{"formula": "Zn2SiO4", "sg": "Pbam", "xc": "HSE06@PBE", "theoretical smallest valence-to-conduction band gap at the same k-point [eV]": 4.240, "lab value": "Zn2SiO4 (willemite, R-3): band gap = 5.4 eV"}
{"formula": "ordered Mg0.5Zn0.5O", "sg": "Pmc2_1, No. 26", "case": "-1% [100] uniaxial strain", "xc": "PBE0@PBE", "theoretical smallest valence-to-conduction band gap at the same k-point [eV]": 4.627, "lab value": "Mg0.5Zn0.5O (alloy, P63mc): band gap = 4.5 eV (film)"}
{"formula": "ordered ScIn0.5Ga0.5Se3", "sg": "R3, No. 146", "case": "ε_biax = +2% in the (0001) plane, all other strains zero", "xc": "rVV10", "theoretical smallest valence-to-conduction band gap at the same k-point [eV]": 0.427}
{"formula": "BaZrGe2O7", "sg": "Imma, No. 74", "xc": "HSE06@PBE", "theoretical smallest valence-to-conduction band gap at the same k-point [eV]": 3.891}